{"compound": "Na2CdSiSe3Te", "space_group": "No. 8", "system": "pressurized to 0.5 GPa", "method": "GGA-PBEsol", "calculated electronic band gap [eV]": 0.92}
{"compound": "SrZn2PbTe4", "space_group": "No. 10", "method": "LDA", "calculated electronic band gap [eV]": 0.00}
{"compound": "beta-magnesium pyrovanadate", "system": "-0.5% uniaxial strain parallel to [010]", "method": "HSE", "calculated electronic band gap [eV]": 4.54}
{"compound": "rhombohedral perovskite lanthanum aluminium oxide", "system": "+3% shear deformation between [0001] and [11-20]", "experimental value": "unstrained LaAlO3 (R-3c): band gap 5.6 eV (single crystal, optical measurement)", "method": "HSE", "calculated electronic band gap [eV]": 4.91}
{"compound": "Cd3Hg3SSe5", "space_group": "P3m1", "method": "HSE", "calculated electronic band gap [eV]": 0.59}
{"compound": "TaPtS4", "space_group": "No. 10", "method": "rev-vdW-DF2", "calculated electronic band gap [eV]": 0.00}
{"compound": "Ti2Mn2Ir2GaSi", "space_group": "No. 21", "system": "parallel spin alignment", "method": "GGA-PBEsol", "calculated electronic band gap [eV]": 0.00}
{"compound": "TaV2MoO6", "space_group": "No. 146", "method": "GGA-PBEsol", "calculated electronic band gap [eV]": 0.00}
{"compound": "PNO2H6", "space_group": "C2/m", "method": "mBEEF", "calculated electronic band gap [eV]": 0.00}
{"compound": "zinc monosulfide", "space_group": "No. 156", "system": "-2.4% (11-20) biaxial strain", "experimental value": "unstrained ZnS (phase not stated): band gap 3.8 eV (298 K)", "method": "SCAN0", "calculated electronic band gap [eV]": 4.40}
{"compound": "CsGeN", "space_group": "No. 129", "method": "LDA", "calculated electronic band gap [eV]": 2.39}
{"compound": "V2MoNi", "space_group": "No. 123", "system": "pressurized to 6 GPa", "method": "v2-sregTM", "calculated electronic band gap [eV]": 0.00}